DFT results

Q: What does PBEsol give for ordered Rb$_{0.5}$Cs$_{0.5}$ZnAs$_{0.25}$P$_{0.75}$ (#8)?
A: The isotropic aggregate V$_P$ is 4.024 km/s, the polycrystalline transverse sound velocity is 2.406 km/s and the Debye temperature from elastic constants is 264.3 K.

Task: estimate the LDA result for Pd$_7$Sn (#225).
Answer: mean atomic volume 14.7 Å³/atom

Task: estimate the optPBE-vdW result for SiO$_2$ (#14) (under biaxial strain of -2.4% in the (001) plane, other dimensions fixed).
Answer: energy relative to the unstrained structure 3.893 meV per atom and mean in-plane stress σ$_∥$ (positive = tensile) -1.564 GPa

Q: What does PBEsol give for Au$_3$Al$_2$RhS$_6$ (#12)?
A: The isotropic aggregate V$_P$ is 4.486 km/s, the polycrystalline transverse sound velocity is 2.204 km/s and the Debye temperature from elastic constants is 277.5 K.

Task: estimate the LDA result for AgC$_2$N$_3$ (#63).
Answer: calculated E$_{gap}$ 2.55 eV

Q: What does HSE06 give for Y2ZnGa (P4/mmm)?
A: The calculated E$_{gap}$ is 0.00 eV.

Task: estimate the revTPSS result for ZrAl3 (R-3m).
Answer: mean atomic volume 16.9 Å³/atom
Experiment gives ZrAl3 (I4/mmm) a volume of 17.34 Å³/atom (diffraction).

Task: estimate the HISS result for TiW$_2$NbC$_4$ (#25).
Answer: mean atomic volume 10.2 Å³/atom

Q: What does MACE-MPA-0 (machine-learned potential) give for PbZnTe$_2$ (#115) (at the lattice parameters of HgZnTe$_2$) (remark: without LO-TO splitting)?
A: The highest Γ-point phonon frequency is 217 cm⁻¹.

Task: estimate the PET-MAD-S 1.6 (machine-learned potential) result for In$_6$P$_3$As$_2$Sb (#156).
Answer: bulk modulus B$_0$ 58 GPa

Task: estimate the HSE06 result for ordered Sc$_{0.2}$Ga$_{0.4}$Al$_{0.4}$N (#160) ((0001)-plane biaxial strain: -0.5%) (remark: without LO-TO splitting).
Answer: highest Γ-point phonon frequency 821 cm⁻¹

Task: estimate the WC result for Pd$_5$Zn (#189).
Answer: average DOS within approximately ±0.2 eV of the Fermi level 1.447 states/eV per atom